Simulation summary

Formula & Symmetry & System & measured & Method & Remark & Result \\
\hline
CaAuP & P63/mmc & (10-12) surface & - & RPBE & - & RPBE adsorption energy of H -0.12 eV \\
L12 TaRh3 (111) surface & Pm-3m & - & - & DFT (r2SCAN) & - & surface formation energy 2.61 J m-2 \\
Bi3SbTe6 & R-3m & - & - & r2SCAN+rVV10 & - & crystal density 7.29 g/cm^3; E_compound − E_competing phases -2 meV atom⁻¹; crystal binding energy relative to isolated atoms 2.78 eV atom⁻¹ \\
K2UO4 & I4/mmm & - & volume 17.62 Å³/atom (diffraction) & DFT (r2SCAN) & - & atomic volume 17.8 Å^3/atom \\
RbSr2BiO5 & Immm & - & - & DFT (r2SCAN) & - & net magnetization 0.00 μB/atom \\
chromium triiodide (CrI3) & P6_3/mcm & - & CrI3 (hexagonal): density 5.32 g/cm³ & r2SCAN+U+rVV10 & - & crystal density 5.05 g/cm^3; E_compound − E_competing phases 37 meV atom⁻¹ \\
InVO4 & Cmcm & - & - & G₀W₀@r2SCAN (with r2SCAN's spin-orbit coupling added) & - & minimum vertical band gap from one-shot GW with spin-orbit coupling 5.37 eV; calculated difference between the direct and fundamental band gaps (G0W0+SOC) 0.00 eV \\
P2Te2O9 & Cc & - & - & Meep, on r2SCAN with the gap of HSE06 & - & metalens zone efficiency at 532 nm 21.6 % \\
K2MgGeTe4 & I-42m & - & - & a photodiode's simulation (drift-diffusion, with HSE06's gap and carriers and r2SCAN's spectrum) & for evenly absorbed light, since the calculation absorbs none & photodiode f_3dB 5.14 GHz; saturation current density J_sat 1339.5 A/cm² \\
Sm2TlTe & Cmcm & - & - & hybrid DFT (HSE06) & - & crystal density 8.71 g/cm^3; E_compound − E_competing phases -6 meV atom⁻¹ \\
Co2ZrO6 & P-31m & - & - & DFT (r2SCAN) & - & atomic volume 10.0 Å^3/atom \\
ScRh4In3 & I4/mmm & - & - & r2SCAN+rVV10 & - & shear modulus μ 65 GPa; elastic modulus (E) 174 GPa \\
Pr2ThS5 & Pnma & - & - & HSE06, without spin-orbit coupling & 4f levels left out & calculated energy gap of the photodiode's absorbing layer 2.22 eV \\
Ag3SbS4 & Pmn2_1 & - & - & G₀W₀@r2SCAN, with spin-orbit coupling where it matters, averaged at 300 K, over all directions & - & average electron effective mass (G0W0) 0.167 m0 \\
GeSiTe3 & P-31m & - & - & r2SCAN+rVV10 & - & plasma energy along the a direction 2.93 eV; plasma frequency along the b axis 2.93 eV; ωp,c 2.28 eV; largest plasma energy ħω_p along any direction 2.93 eV \\
Ir7Zn5B3 & Pmma & - & - & time-dependent r2SCAN & - & TDDFT principal electron energy-loss peak position 27.3 eV \\
Ti4TaOs (101) surface & C2/m & - & - & DFT (r2SCAN) & - & vacuum work function 3.65 eV \\
TbGa3 & P63/mmc & (20-21) surface & - & DFT (r2SCAN) & - & surface formation energy 1.07 J m-2 \\
Sr2SiS4 & P2_1/m & - & - & strained cells' stresses (r2SCAN+rVV10) & - & longitudinal modulus used as AMSET input 70 GPa \\
CuHg2AlTe4 & Pmn2_1 & - & - & perturbation theory (r2SCAN) & - & optical dielectric constant (AMSET input) 10.7 \\
germanium diarsenide (GeAs2) & Pbam & - & band gap 1.06 eV & G₀W₀@r2SCAN & - & onset of fast impact ionization (II) by conduction electrons in one-shot GW 4.39 eV; calculated G0W0 quasiparticle gap used in the ionisation rate calculation 1.36 eV; onset of fast hole impact ionization (II) in one-shot GW 4.1 eV; G0W0 quasiparticle lifetime of electrons 15 eV above the conduction band minimum 0.48 fs \\
Sr2SbCl & I4_1/amd & - & - & r2SCAN with independent particles and G0W0's gap & - & polarization anisotropy of the absorption onset 0.40 eV; high-frequency dielectric constant ε∞ in the independent-particle approximation 5.41; maximum theoretical power conversion efficiency (PCE) of a solar absorber layer 30 nm thick 7.0 %; absorption coefficient at 589 nm 0.00 per μm \\
Ho2Ir2Si & Immm & - & - & DFT (r2SCAN) & - & resistivity × mean free path (ρλ) 13.6 10⁻¹⁶ Ω m²; resistivity–mean free path product along the most favorable axis 7.7 10⁻¹⁶ Ω m²; resistivity × electron MFP, worst axis 26.0 10⁻¹⁶ Ω m²; spin polarization of the current (negative for minority spin) 0.00 % \\
Heusler LiNi2Ge & Fm-3m & (110) surface, no spin & - & DFT (r2SCAN) & - & vacuum work function 4.05 eV \\
Er3Ni2Ga4 & P-6 & - & - & anisotropic Eliashberg theory in r2SCAN & - & anisotropic Eliashberg Tc (r2SCAN, with any spin-orbit correction) 0.4 K \\
pyrochlore Y2Ge2O7 & Fd-3m & - & - & r2SCAN+U & - & formation energy per atom -2.95 eV atom⁻¹ \\
DyFe2Si2 & I4/mmm & - & - & r2SCAN+DMFT at 600 K with a fixed double counting & 4f levels left out & paramagnetic gap from the DMFT optics calculation 0.0 eV; reflectance at a wavelength of 5000 nm from dynamical mean-field theory 84 %; DMFT solar absorptance of a flat surface 46.1 % \\
Fe2O2(TeO3) & P2_1/c & - & - & r2SCAN+U & - & shear modulus μ 58 GPa; elastic modulus (E) 146 GPa \\
barium metavanadate (BaV2O6) & Pbcn & - & - & hybrid DFT (HSE06) & - & calculated smallest direct band-gap energy Eg,dir 3.47 eV \\
lanthanum diiodide (LaI2) & I4/mmm & - & - & Eliashberg theory (on r2SCAN's linear response, with PBEsol's spin-orbit correction) & relaxed again to a c axis 6% longer than its try's & Sommerfeld constant from r2SCAN with any spin-orbit coupling correction included 3.17 mJ/(mol K²); anisotropic Eliashberg Tc (r2SCAN, with any spin-orbit correction) 0.0 K; electron-phonon coupling strength from r²SCAN with any correction for spin-orbit interaction 0.19; r2SCAN-based isotropic Migdal–Eliashberg critical temperature corrected for spin-orbit interaction where applicable 0.0 K \\
K2Zn6O7 & P42/mnm & - & - & r2SCANh, of the electrons alone, at long wavelengths & - & n_max − n_min 0.016; optical index n 1.900 \\
Ag2CdSnTe4 & I-4 & pair: Ag Cd & - & a learned potential, in random cells that it relaxed and DFT didn't & - & chemical ordering energy from an ML potential on its own optimized structures, without DFT reoptimization 15 meV atom⁻¹ \\